DFT results

formula; space group; system; functional; remark; result; experiment
iron thiophosphate (FePS₃); C2/m; -1.2% biaxial strain in the (001) plane; rev-vdW-DF2; not the ground state; volume 18 Å³/atom; unstrained FePS3 (C2/m): volume 19.57 Å³/atom (diffraction)
TaNbSe₃ (tantalum niobium selenide); P2₁/m; at 2 GPa; r2SCAN+rVV10; -; calculated band gap 0.0 eV; -
PbBe₂Ge₂ (lead beryllium germanide); P4/nmm; +4.5% uniaxial strain along [100]; DFT (LDA); -; "lattice constant c 9.891 Å; density 7.497 g/cm³; mean distance to the nearest neighbour 2.493 Å; shortest distance from Pb to its first shell of neighbours 3.076 Å; longest distance from Pb to its first shell of neighbours 3.345 Å; mean transverse strain -1.616 %"; -
germanium oxide (GeO₂); I4₁/amd; -; rSCAN; doubtful: it includes the strain energy of another functional's geometry; formation energy -1.8 eV/atom; GeO2 (phase not stated): formation enthalpy -128.6 kcal/mol, or -1.859 eV/atom (298 K)
chromium monocarbide (CrC); P6̄m2; on the lattice of WC; DFT-PBEsol; -; "elastic constant C13 7.79 GPa; elastic constant C33 348.0 GPa; elastic constant C44 120.9 GPa; largest spin moment on one atom 0.000 μB; Drude plasma energy (mean over directions) 3.194 eV; Drude plasma energy (in the basal plane) 2.848 eV"; -
TiSi₂O₆; C222; +2.4% biaxial strain in the (100) plane; DFT-PBE; doubtful; hole mass (harmonic mean over directions) 1.957 m_e; -
Co-Cu compound CoCu; Cmmm; -; DFT-PBE; doubtful: the run may have ended in a false, metastable or unconverged electronic or spin state; net magnetic moment 0.0 μB/atom; -
cadmium(II) sulfide (CdS); Fm3̄m; on the lattice of CdSe; RPBE; -; calculated smallest direct gap 0.730 eV; unstrained CdS (P63mc): band gap 2.4 eV (295 K)